strontium titanium trioxide(10-11) [R-3], 13.3-Å-thick slab
functional: r²SCAN+D3(BJ)
ionization energy: 4.93 eV
experiment: SrTiO3 (cubic perovskite, Pm-3m): ionisation energy 7.5 eV ((001) face, photoelectron spectroscopy)

ordered GaSe0.5S0.5 [Pmn21], nanosheet, 1 monolayer
functional: HSE06+D3
ionization energy: 6.53 eV

Cu2GaAsSe4(100) [I-42m], 5.7-Å-thick slab
functional: N12-SX
ionization energy: 6.19 eV

ordered In0.5Al0.5As(11-20) [P3m1], 4.1-Å-thick slab
functional: DFT-PBEsol
ionization energy: 5.56 eV

LiCN4H2O, silicon replacing carbon in a sheet, on 1 of 4 sublattice sites
functional: r²SCAN+D4
remark: doubtful
ionization energy: 5.40 eV

vanadium trifluoride oxide, neutral oxygen vacancy in a sheet, 40-atom supercell
functional: HISS
remark: doubtful
ionization energy: 9.26 eV

K2MgGeS4(100) [I-42m], 11.4-Å-thick slab
functional: WC
ionization energy: 6.08 eV

zirconium disulphide(100) [P21/m], 14.4-Å-thick slab
functional: EV93
ionization energy: 5.72 eV
experiment: ZrS2 (P-3m1): ionisation energy 6.9 eV (single crystal, (001) face, photoemission threshold)

InAlTe3 [P21/c], (010) surface, 16.2 Å film
functional: HSE12+SOC
remark: doubtful: the cells may differ in a second way, such as a distortion that only some of them made, so their differences needn't come from the stated change
ionization energy: 5.95 eV

BaMgO2(100) [P4/nmm], 7.8-Å-thick slab
functional: DFT-r2SCAN
ionization energy: 4.09 eV

ordered PbS0.5Se0.5(110) [I41/amd], 8.5-Å-thick slab
functional: DFT-HSE06
ionization energy: 4.97 eV

GaAl2N3, thin (010)-oriented layer, ~14 Å thick ({110} of the parent cubic lattice), outermost Al replaced by Sc
functional: DFT-PBEsol
ionization energy: 4.33 eV

Eu2CN2Cl2 [C2/m], (100) surface, 9.4 Å film
functional: DFT-HSE06
ionization energy: 2.97 eV

TaMoReS6, nanosheet
functional: HSEsol
ionization energy: 6.06 eV

Ruddlesden-Popper Ba2ZrO4(100), 4.2-Å-thick slab
functional: DFT-HSE06
ionization energy: 4.69 eV

PdSe6I2 [P-1], nanosheet, 3 layers thick
functional: r²SCAN+D3(BJ)
ionization energy: 5.67 eV

ordered Ge0.4Si0.6(110) [C2/c], H-capped slab of thickness 9.4 Å
functional: TM
ionization energy: 4.78 eV

Cs2MgCl4(100) [I4/mmm], 10.1-Å-thick slab
functional: N12-SX
ionization energy: 6.41 eV

RbTiSe2, (001) film, about 8 Å thick (on the ordered crystal's own axes), with S for the outermost Se
functional: SCAN+rVV10
ionization energy: 4.11 eV

ordered SnS1.5Te0.5, nanosheet
functional: DFT-HSE06
ionization energy: 6.45 eV

In2Ga6Se7S, tellurium replacing selenium (site 1 of 7) in a sheet, on 1 of 14 sublattice sites
functional: DFT-r2SCAN
ionization energy: 5.98 eV

CdS [Pmmn], (010) surface, 12.7 Å film
functional: DFT-PBEsol
ionization energy: 5.95 eV
experiment: CdS (P63mc): ionisation energy 7.21 eV

RbMo3Se3(0001) [P63/m], 8.9-Å-thick slab
functional: DFT-PBEsol
ionization energy: 4.44 eV

gamma-PdCl2 [P21/c], sheet, 4 layers
functional: rev-vdW-DF2
ionization energy: 6.41 eV